1. ferroelectric LiTaO3 in R3c, no. 161: SevenNet-l3i5+D3(BJ) (machine-learned potential) V/N 10.6 Å^3/atom; vs experiment: volume 10.57 Å³/atom (293 K, diffraction)
2. sederholmite (NiSe): r²SCAN V/N 15.2 Å^3/atom; vs experiment: volume 15.55 Å³/atom (diffraction)
3. CoRuCu in P3m1, no. 156: MACE-MPA-0 (machine-learned potential) V/N 12.5 Å^3/atom
4. ScB3As4 in Imm2, no. 44, pressurized to 3 GPa: rVV10 V/N 17.2 Å^3/atom
5. Si2C3 in R3m, no. 160, pressurized to 12 GPa: PBEsol V/N 8.9 Å^3/atom
6. Mg2Zn3O5 in R3m, no. 160, -2% uniaxial deformation along [0001]: PBEsol+D3 V/N 11.7 Å^3/atom
7. Ce2BiO2 in I4/mmm, no. 139, -1.5% (100) biaxial strain: PBEsol V/N 19.8 Å^3/atom; vs experiment: unstrained Ce2BiO2 (I4/mmm): volume 22.35 Å³/atom (diffraction)
8. Ag2MnTlF7 in Imma, no. 74: PBE+U V/N 16.1 Å^3/atom
9. HfCuTeSe in R3m, no. 160, pressurized to 8 GPa: PBEsol V/N 18.7 Å^3/atom
10. Rb2Te in P63/mmc, no. 194, pressurized to 6 GPa: PET-MAD-S 1.6 (machine-learned potential) V/N 33.3 Å^3/atom
11. Al2NP in P3m1, no. 156: r²SCAN V/N 14.9 Å^3/atom
12. Cs2AgBiIBr5 in I4mm, no. 107, pressurized to 2 GPa: PET-OMat-S (machine-learned potential) V/N 36.2 Å^3/atom
13. In2AlP3 in P3m1, -0.8% uniaxial strain along [0001]: GFN1-xTB (tight binding) V/N 24.5 Å^3/atom
14. Ti in Fm-3m: PBEsol V/N 16.7 Å^3/atom; vs experiment: Ti (P63/mmc): volume 17.66 Å³/atom (diffraction)
15. KNaH4N2 in Pm, no. 6, pressurized to 3 GPa: r²SCAN V/N 10.3 Å^3/atom
16. BeZnSeTe in Pmm2, no. 25, +1.2% (100) biaxial strain: PBE+D3(BJ) V/N 22.7 Å^3/atom